Task: estimate the PBE result for the (001) surface plane of tetragonal HfGeO4 (#88) (10.5-Å-thick slab).
Answer: valence band maximum below the vacuum level 7.61 eV

Q: What does WC give for the (11-20) surface plane of CuPt-ordered In0.5Al0.5P (#160) (8.1-Å-thick slab)?
A: The valence band maximum below the vacuum level is 5.72 eV.

Q: What does PBE give for the (11-20) surface plane of rhombohedral magnesium scandium aluminum oxide MgScAlO4 (#160) (4.9-Å-thick slab)?
A: The valence band maximum below the vacuum level is 5.35 eV.

Task: estimate the r2SCAN result for the (11-20) surface plane of rhombohedral scandium gallium oxide ScGaO3 (#161) (10.3-Å-thick slab).
Answer: valence band maximum below the vacuum level 7.24 eV

Q: What does PBE+D3(BJ) give for the (111) surface plane of cuprite-type Ag2O (13.6-Å-thick slab)?
A: The valence band maximum below the vacuum level is 4.94 eV.

Task: estimate the HSE06 result for a two-dimensional crystal of rhombohedral BiSbSe3 (#160) (1-layer slab) (remark: doubtful).
Answer: valence band maximum below the vacuum level 6.08 eV

Task: estimate the HSE06@PBE result for the (11-20) surface of ZnSiN2 (P3m1) (4.6 Å film).
Answer: valence band maximum below the vacuum level 6.56 eV

Task: estimate the HSE06@PBE result for the (010) surface plane of orthorhombic K4HfCS6 (#44) (11.3-Å-thick slab).
Answer: valence band maximum below the vacuum level 5.54 eV

When the (110) surface of InP (F-43m) is measured, the ionisation energy is 5.85 eV ((110) face, photoemission).
Task: estimate the PBEsol result for the (110) surface plane of ZB InP (16.7-Å-thick slab).
Answer: valence band maximum below the vacuum level 5.18 eV

Task: estimate the PBE+D4 result for a two-dimensional crystal of monoclinic BiSbS3 (#8) (2-layer-thick film) (remark: doubtful).
Answer: valence band maximum below the vacuum level 6.28 eV

Q: What does PBE+rVV10L give for a sheet of Pt2PBr (R3m) (1 layer) (remark: doubtful)?
A: The valence band maximum below the vacuum level is 5.55 eV.

Q: What does PBE+D3(BJ) give for the (100) surface plane of monoclinic lithium aluminum gallium oxide Li3AlGa2O6 (#12) (12.6-Å-thick slab)?
A: The valence band maximum below the vacuum level is 5.10 eV.